Simulation summary

## As₄P₃Br₃, neutral arsenic vacancy defect (Vac_As) (next to 4 P) in a sheet, 30 atoms/cell
DFT-PBE results
remark: doubtful
work function: 4.4 eV

## NbO (space group Pm3̄m), neutral hydrogen at an interstitial site (Hᵢ), O-rich environment, 24 atoms per supercell
r²SCAN+rVV10 results
remark: doubtful: it includes the strain energy of another functional's geometry
E_form: -0.2 eV

## Cs₂TiCl₃Br₃ (112̄0) surface (space group R3m), film 3.7 angstroms in thickness
r²SCAN+rVV10 results
calculated electronic band gap: 2.3 eV

## gamma-InSe (space group R3m), atomically thin sheet, 1 layer thick
r²SCAN+rVV10 results
E_vac − E_VBM: 6.3 eV

## Ba₃GaN₃, slab cut parallel to the (0001) plane, around 8 Å in thickness, indices relative to the ordered structure's axes
DFT-PBE results
E_vac − E_VBM: 2.9 eV

## Pt2GeSi (space group Pmn21)
DFT-PBE results
atomic volume: 16 Å³ per atom

## Al₃AsSb₂ (space group Cm), neutral aluminum-on-antimony antisite (Al_Sb), 30-atom simulation cell, -1% equibiaxial strain parallel to (001)
DFT-PBE results
remark: doubtful
net spin magnetization integrated over the cell: 0.499 μB
largest local magnetic moment (spin contribution): 0.036 μB

## V2CSi (space group R-3m), (11-20) surface, 5.7 Å film
DFT-PBE results
density of states within about 0.2 eV of the Fermi energy: 0.820 states/eV per atom

## ScGe₂SbTe₅ (space group P3m1), neutral antimony-on-germanium antisite (Sb_Ge) (site 1 of 2), vs. pure elements, 36 atoms/cell
DFT (LDA) results
E_form: 0.7 eV

## HfVGe (001) surface (space group I4/mmm), film 21.6 angstroms in thickness
DFT-PBE results
work function: 3.1 eV

## Sn2PtS4Se2, Sb substituting for Se in a sheet, 1 in 6
DFT-HSE06 results
remark: doubtful
net spin magnetization integrated over the cell: 1 μB

## CdHgTe2 (space group Pmc21), (110) surface, 4.0 Å film
DFT-r2SCAN results
surface energy per unit area: 0.2 J m-2

## TaMo (space group Cmmm), scandium replacing tantalum (Sc_Ta), 1 of 16 replaced
PET-OMat-S (machine-learned potential) results
substitutional energy: 1.1 eV

## SiGe (space group C2/c), neutral Ge-on-Si antisite, 64-atom cell
GFN1-xTB (tight binding) results
calculated widest DOS gap near the Fermi level E_F: 0.293 eV
calculated ε(lowest unoccupied) − ε(highest occupied): 0.293 eV
observed: Si0.5Ge0.5 (alloy, amorphous): optical gap = 1.45 eV (film, hydrogenated a-Si,Ge:H, about 50 at.% Ge, glow discharge, Tauc plot)

## TiMoAl₄ (space group Amm2)
r²SCAN+rVV10 results
density of states within about 0.4 eV of the Fermi energy: 0.569 states/eV per atom

## B82-Zr₂Al (space group P6₃/mmc), neutral aluminum vacancy defect (Vac_Al), 36 atoms/cell
DFT-PBE results
density of states within about 0.4 eV of the Fermi energy: 0.996 states/eV per atom

## Cd₂SeTe (space group P3m1), bismuth replacing tellurium (Bi_Te), 1 of 9 replaced
DFT-PBE results
lattice parameter a: 4.521 angstrom
unit-cell parameter c: 7.506 angstrom
average distance from the dopant site to its 4 nearest neighbors: 2.880 angstrom
relative change in mean atomic volume: 0.389 %

## In2H2Cl3F (space group Fmmm)
DFT-PBEsol results
ΔE_f: -0.9 eV/atom

## Y₃AlO₆ (space group R3)
DFT-PBEsol results
atomic volume: 12 Å³ per atom

## Ga2AlPAs2 (space group Cm)
PBEsol+D3(BJ) results
electron effective mass m*: 0.09 mₑ

## phenacite-type Ge₃N₄ (0001) surface, film 7.7 angstroms in thickness
DFT-r2SCAN results
E_vac − E_VBM: 6.2 eV

## Li, slab cut parallel to the (110) plane, thickness ≈ 10 Å, Na substituted for the outermost Li
DFT-PBEsol results
density of states within about 0.2 eV of the Fermi energy: 0.489 states/eV per atom

## NbW2 (space group P-3m1)
DFT-PBEsol results
lattice parameter a: 4.507 angstrom
unit-cell parameter c: 2.756 angstrom
theoretical density: 15.78 g/cc
average nearest-neighbor distance: 2.755 angstrom
shortest interatomic distance: 2.754 angstrom

## K₂BiAsSnS₆ (space group P3)
MACE-MPA-0 (machine-learned potential) results
bulk modulus K: 26 GPa

## body-centered tetragonal In
DFT-PBE results
density of states within about 0.2 eV of the Fermi energy: 0.452 states/eV per atom
average electron speed at the Fermi level: 14.60 10⁵ m/s

## SrNi₂As₂ (101) surface (space group I4/mmm), film 7.7 angstroms in thickness
DFT-PBE results
density of states within about 0.2 eV of the Fermi energy: 0.569 states/eV per atom

## orthorhombic tridymite (SiO₂) (space group C222₁)
DFT-PBEsol results
ΔE_f: -2.9 eV/atom
observed: SiO2 (phase not stated): formation enthalpy = -910.7 kJ/mol, or -3.146 eV/atom (298 K)

## chalcopyrite CuInSe₂ (110) surface (space group I4̄2d), film 4.1 angstroms in thickness
DFT (LDA) results
surface energy per unit area: 0.5 J m-2

## SrCuO2 (space group Cmcm), (001) surface, 8.0 Å film
LDA+U results
calculated electronic band gap: 0.7 eV
observed: SrCuO2 (Cmcm): optical gap = 1.42 eV (roughly, for light polarised along the Cu–O chains, at 300 K, by optical absorption and photoreflectance, on a single crystal)

## Al₂CoCu (110) surface (space group P4/mmm), film 4.0 angstroms in thickness
SevenNet-0 (machine-learned potential) results
surface energy per unit area: 1.5 J m-2

## LaScO3 (space group R-3c)
optB88-vdW results
atomic volume: 13 Å³ per atom
observed: LaScO3 (Pnma): volume = 13.31 Å³/atom (diffraction)

## Ti₃Pd₅ (110) surface (space group P4/mmm), film 9.3 angstroms in thickness
DFT-r2SCAN results
density of states within about 0.2 eV of the Fermi energy: 0.791 states/eV per atom